Computed values

Crystal; Space group; Case; experiment; Theory; Average volume per atom [Å³ per atom]
Li2SrTa2Te7; I4/mmm; -; -; DFT (PBEsol); 27.3
In₄P₂AsSb; P-4m2; -0.75% biaxial strain in the (001) plane; -; DFT (PBEsol); 28.1
AuCu₃InBi; P-6m2; -; -; DFT (r2SCAN); 18.3
Sr₂RuNbO₆; I4/m; +0.75% biaxial strain in the (001) plane; -; DFT (PBEsol); 12.5
Be₄SeS₃; P-43m; -; -; PET-OMat-S (machine-learned potential); 15.2
WSn₂; P6₂22; -; -; DFT (PBEsol); 19.2
SnGe₃; R3m; +2% biaxial strain in the (11-20) plane; -; PBE+D3(BJ); 27.1
CdZnSeTe; P3m1; -; -; PBE+D3; 28.8
SrPbGeO₄; P2₁2₁2₁; +2.25% biaxial strain in the (010) plane; -; DFT (PBE); 16.8
W₂CrO₉; P4/mmm; -; -; PET-OMat-S (machine-learned potential); 14.0
HfZr2N3; P-3m1; -; -; PET-OMAD-S (machine-learned potential); 11.6
TaNb; Pm-3m; -; -; MACE-MPA-0 (machine-learned potential); 18.3
PdCoNi₆; R-3m; at 5 GPa; -; EAM (force field); 11.3
Ti₂O₃; R-3c; -; volume 10.53 Å³/atom (diffraction); DFT (r2SCAN); 10.3
RbPb₂PBr₂; P-6m2; -; -; DFT (r2SCAN); 32.6
SnCdO₂; Cm; -0.5% biaxial strain in the (010) plane; -; rev-vdW-DF2; 15.5